Simulation summary

We ran DFT-PBE on a sheet of Ge5SiP6 (strained +1.2% along both in-plane axes) and found that its valence band maximum below the vacuum level is 5.90 eV.

We ran PBE+U on K2NaNi2F7 (I4/mmm) and found that its average volume per atom is 14.3 Å^3/atom.

We ran DFT-PBEsol on Li2AgSn (#225) and found that its cell length a is 6.429 Å, its D_calc is 6.011 g/cc and its ⟨dNN⟩ is 2.784 Å. As measured, it has a = 6.565 Å (diffraction).

We ran DFT-PBE on Pb2HfTiO6 (#38) and found that its conduction-band effective mass is 0.51 m_0.

We ran MACE-MPA-0 (machine-learned potential) on Co2Pd2GeSi3 (Pm) and found that its lowest optical-branch frequency at the BZ center (negative for an imaginary mode) is 106.0 cm-1.

When Bi2RuFeO6 (#146) is calculated with HSE03 (remark: doubtful), the largest single-site spin moment (m_max) is 4.125 Bohr magnetons.

We ran PET-MAD-S 1.6 (machine-learned potential) on TaZrN2 (#174) and found that its stiffness matrix element C44 is 162.7 GPa.

When Mg6S4SeTe (#156) is calculated with PBEsol+D3(BJ) (remark: doubtful: it includes the strain energy of another functional's geometry), the E_f is -1.29 eV atom⁻¹.

We ran MACE-MPA-0 (machine-learned potential) on Sc4Ir7Co (#12) and found that its E_f is -0.72 eV atom⁻¹.

When ordered Ge0.75Si0.25 (#187) (+1% uniaxial strain parallel to [0001]) is calculated with PET-OMAD-S (machine-learned potential), the elastic strain energy is 0.990 meV atom⁻¹ and the uniaxial stress (tension positive) is 1.385 GPa.

When LiScCoH5 (#129) ((001) plane strained biaxially by +3%, remaining dimensions unchanged) is calculated with PET-OMat-S (machine-learned potential), the elastic strain energy is 6.616 meV atom⁻¹ and the average of the two in-plane principal stresses (tension taken as positive) is 3.985 GPa.

We ran AM05 on C11b WSi2 (-2.4% uniaxial strain parallel to [110]) and found that its N(E) within ~0.2 eV of EF is 0.089 states/eV per atom.

When a sheet of WSe2 is calculated with DFT-r2SCAN, the E_vac − E_CBM is 3.69 eV.

We ran MACE-MPA-0 (machine-learned potential) on GeSnSTe (#123) and found that its E_f is -0.20 eV atom⁻¹.

We ran PET-MAD-S 1.6 (machine-learned potential) on Li2Ag (#191) and found that its arithmetic mean of the Voigt and Reuss shear moduli is 14.80 GPa, its Young's modulus (Voigt–Reuss–Hill average) is 38.56 GPa, its stiffness matrix element C11 is 46.04 GPa, its stiffness matrix element C12 is 22.20 GPa, its stiffness matrix element C13 is 13.75 GPa and its stiffness matrix element C33 is 117.4 GPa.

We ran DFT-PBE on MnFeCo2Pt2Ni2 (#123) ((001) plane strained biaxially by +1.2%) and found that its net spin moment is 1.39 μ_B/atom.